{"compound": "CsPd5BiS2", "space_group": "P4/mmm, no. 123", "method": "PBEsol", "mass per unit volume [g/cm^3]": 8.62, "DOS at EF [per eV per atom]": 0.41}
{"compound": "AgScTe2", "space_group": "R-3m, no. 166", "method": "r2SCAN+rVV10", "mass per unit volume [g/cm^3]": 6.41, "E_compound − E_competing phases [meV/atom]": 62, "E_coh [eV per atom]": 3.97}
{"compound": "Dy4Rh5Bi4", "space_group": "P-43m", "method": "r2SCAN", "remark": "4f moments left out", "largest atomic magnetic moment [μB]": 0.67, "magnetic polarization J [T]": 0.06, "Fermi-level spin polarization magnitude [%]": 16, "FM stabilisation energy against the most favourable competing order [meV per magnetic atom]": 46.2}
{"compound": "ScOF", "space_group": "Pmmn", "method": "HSE06", "calculated minimum vertical gap between the valence and conduction bands [eV]": 6.56}
{"compound": "NbS2Br2", "space_group": "C2/m, no. 12", "method": "r2SCAN+D4", "mass per unit volume [g/cm^3]": 4.25, "E_compound − E_competing phases [meV/atom]": -48}
{"compound": "YPt2Al2", "space_group": "I4/mmm, no. 139", "method": "PBEsol", "magnetic moment per atom [μ_B/atom]": 0.00}
{"compound": "NaSrPt2H6", "space_group": "P4/mmm, no. 123", "method": "phonons alone in r2SCAN, at 300 K", "r2SCAN electron mean free path at room temperature [nm]": 14.8}
{"compound": "Li2SnO3", "space_group": "C2/m", "method": "r2SCAN", "effective mass of electrons [m₀]": 0.46}
{"compound": "CaCuGa", "space_group": "Pnma, no. 62", "method": "r2SCAN", "width of the hyperbolic energy window [eV]": 0.00, "C*ab": 2, "L*": 81, "color coordinate a*": -2, "b* (yellowness/blueness)": 0.00, "minimum principal-axis plasma energy ħω_p,min [eV]": 3.50}
{"compound": "Cd2SbI", "space_group": "I-42d", "system": "carriers: electrons", "method": "PBEsol, with HSE06's band energies", "relative contribution of acoustic phonons to the resistivity for conduction electrons, to the nearest 5 per cent [%]": 5, "DOS effective mass m*d of electrons with HSE06 band energies [m₀]": 0.11}
{"compound": "LiBrCl2", "space_group": "C2/m, no. 12", "method": "r2SCAN+rVV10", "mass per unit volume [g/cm^3]": 2.89, "E_compound − E_competing phases [meV/atom]": 30, "E_coh [eV per atom]": 2.53}
{"compound": "MoAs2Te2", "space_group": "P3m1, no. 156", "method": "HSE06", "calculated energy band gap [eV]": 1.49}
{"compound": "hexagonal delafossite YCuO2", "method": "DD-r2SCANH with spin-orbit coupling", "calculated energy band gap [eV]": 4.57, "measured": "YCuO2 (phase not stated): optical gap = 3.5 eV"}
{"compound": "BaMg2CoH8", "space_group": "R-3m, no. 166", "method": "r2SCAN+rVV10", "ΔHf [eV per atom]": -0.40}
{"compound": "ZnGeAs2", "space_group": "I-42d", "method": "a learned potential, at 300 K with vibrations, on a structure that the potential relaxed and DFT didn't", "MLIP atomic volume at room temperature with phonon contributions [A^3/atom]": 22.46, "measured": "volume = 22.40 Å³/atom (diffraction)"}
{"compound": "Cs2BaF4", "space_group": "Pbam", "method": "r2SCAN", "ΔHf [eV per atom]": -3.38}